Calculated properties

AlB3N4 in Imm2, at 3 GPa | PBE+D3(BJ) | unit-cell parameter a: 2.630 Å | unit-cell parameter b: 11.91 Å | cell parameter along the c axis: 4.695 Å | mass per unit volume: 2.607 g/cc | mean nearest-neighbor separation: 1.495 Å | shortest Al nearest-neighbour distance: 1.656 Å
Ga₂O₆ScY in R32, #155, at 4.5 gigapascals | PBE | theoretical energy gap: 3.70 eV
PdSe (palladium(II) selenide) in Fm3̄m, #225 | PBE (remark: doubtful: it includes the strain energy of another functional's geometry) | heat of formation: -0.15 eV/atom
LiLaPbP2 in Pmmm, -1.5% biaxial strain in the (001) plane | PBE | unit-cell parameter a: 4.023 Å | unit-cell parameter b: 4.114 Å | cell parameter along the c axis: 6.561 Å | mass per unit volume: 6.346 g/cc | mean nearest-neighbor separation: 2.689 Å | shortest Pb nearest-neighbour distance: 2.877 Å
C₃Nb₂Ta in P2/m, #10 | PBEsol | density of states within about 0.4 eV of the Fermi energy: 0.344 states/eV per atom
HfSe₄V, two-dimensional structure, uniaxial strain εxx = +1%, x ∥ shortest lattice vector | PBE | vacuum work function: 5.34 eV
SiC in P63/mmc | PBEsol | mass per unit volume: 3.993 g/cc | mean nearest-neighbor separation: 2.028 Å | unit-cell parameter a: 2.852 Å | cell parameter along the c axis: 4.735 Å | smallest separation between any silicon atom and another atom: 2.028 Å [experiment: SiC (mixed 4H and 6H, P63mc): density = 3.21 g/cm³ (ceramic, sintered with 1.5 wt% C added, about 0.6 wt% O in powder)]
orthorhombic LaInO3 in Pnma, +2% biaxial strain in the (001) plane | PBE0@PBE | theoretical smallest valence-to-conduction band gap at the same k-point: 4.564 eV
B₃GaN₂P₂ in Pmm2, #25 | PBEsol+D3(BJ) | average volume per atom: 12.4 Å³ per atom
Al₂Ga₃InN₆ in Cm, #8 | PBE | CBM effective mass: 0.18 mₑ
Ta₂O₅ (tantala) in Cmmm, #65, under biaxial strain of +2.25% in the (001) plane, other dimensions fixed | PBE | mean nearest-neighbor separation: 1.977 Å | shortest O nearest-neighbour distance: 1.946 Å | longest O–X distance (X = first-shell neighbor): 2.282 Å
LiSbSe₂ in Cm, #8 | MACE-MPA-0+D3(BJ) (machine-learned potential) | lowest optical phonon frequency at Γ (imaginary shown as negative): 57.94 cm^-1
ordered Sc₀.₅Al₀.₅BN₂ in P1, #1, P1 ordering, 67% unlike pairs | LDA | harmonic mean of the directional hole effective masses: 1.202 mₑ
MgMnTi4O8 in F-43m | MACE-MPA-0 (machine-learned potential) | Voigt–Reuss–Hill shear modulus: 32.97 GPa | Hill-averaged Young's modulus: 92.45 GPa | c11: 193.6 GPa | c12: 139.2 GPa | c44: 37.49 GPa | Hill-averaged Poisson ratio: 0.402
YbH2 in Pnma, -1% uniaxial strain along [100] | PBEsol | lowest optical phonon frequency at Γ (imaginary shown as negative): 72.37 cm^-1 | mean high-frequency relative permittivity: 4.828
ordered Mg₀.₅Cd₀.₅Te in P3m1, #156 | HSE06@PBE | theoretical smallest valence-to-conduction band gap at the same k-point: 1.945 eV
In4Se3S in P3m1 | LDA | theoretical energy gap: 0.30 eV
Mg₃Sb₂ (magnesium antimonide) in P3̄m1, #164, -2.25% (0001) biaxial strain | LDA | lowest optical phonon frequency at Γ (imaginary shown as negative): 80.95 cm^-1
TiSe in Pm-3m | PBE | average volume per atom: 16.7 Å³ per atom [experiment: TiSe (P63/mmc): volume = 17.06 Å³/atom (diffraction)]
AlP₃Sb₂ in P6̄m2, #187 | TPSS | density of states within about 0.2 eV of the Fermi energy: 0.309 states/eV per atom
ordered AgTa₀.₅Nb₀.₅O₃ in R3, #146, +2.4% (0001) biaxial strain | PET-MAD-S 1.6 (machine-learned potential) | average volume per atom: 12.4 Å³ per atom
BiGaGe₂Se₅ in P3m1, #156 | r2SCAN+rVV10 | density of states within about 0.2 eV of the Fermi energy: 0.292 states/eV per atom
C (carbon), two-dimensional structure, +2% in-plane uniaxial strain perpendicular to the shortest lattice vector, other dimensions fixed | PBE | lowest optical phonon frequency at Γ (imaginary shown as negative): 870.8 cm^-1
wurtzite lithium bromide | PBEsol | lowest optical phonon frequency at Γ (imaginary shown as negative): 42.63 cm^-1
delafossite AgN₂Ta in R3̄m, #166, -0.5% (112̄0) biaxial strain | r2SCAN | average volume per atom: 13.4 Å³ per atom
N₅Sc₃Y₂ in R3̄m, #166, +0.5% (0001) biaxial strain | LDA | unit-cell parameter a: 3.266 Å | cell parameter along the c axis: 39.69 Å | mass per unit volume: 5.201 g/cc | mean nearest-neighbor separation: 2.285 Å | shortest Y nearest-neighbour distance: 2.361 Å | longest Y–X distance (X = first-shell neighbor): 2.361 Å
ordered Ge₀.₇₅Si₀.₂₅ in P4̄m2, #115 | GFN1-xTB (tight binding) | bulk modulus B0: 73 GPa
HfO₄Sn in P2₁/c, #14 | r2SCAN | structural energy difference relative to the R3̄m form: -145.1 meV/atom
ordered MoSeTe₀.₂₅S₀.₇₅ in Cm, #8, +1% uniaxial deformation along [100] | PBE+D3(BJ) (remark: doubtful) | CBM effective mass: 0.59 mₑ
CoGe₆Ni₂ in P3̄m1, #164 | SevenNet-0 (machine-learned potential) | Voigt–Reuss–Hill shear modulus: 18.05 GPa | Hill-averaged Young's modulus: 51.28 GPa | c11: 130.7 GPa | c12: 94.88 GPa | c13: 93.96 GPa | c33: 135.4 GPa
PtReSe₄ in P2/m, #10 | rev-vdW-DF2 | average volume per atom: 20.7 Å³ per atom
ordered CdSe₀.₅Te₀.₅ in P2, #3 | PBEsol | average volume per atom: 27.3 Å³ per atom